compound	symmetry	case	lab value	theory	remark	result
Al4HfTiO10	Amm2	-2.4% biaxial strain in the (001) plane	-	GGA-PBEsol	-	average volume per atom 10.3 A^3/atom
ZrMoSi4	P2	-	-	GGA-PBE	-	average volume per atom 15.0 A^3/atom
KAuO2 (potassium aurate)	Cmcm	-	KAuO2 (Pmmm): volume 15.75 Å³/atom (diffraction)	GGA-PBEsol	-	average volume per atom 19.2 A^3/atom
NaCrSe2	C2/m	under an applied pressure of 1 GPa	-	GGA-PBE	not the ground state	maximum first-shell Na–neighbour separation r_max 2.966 angstrom; volumetric change -2.012 %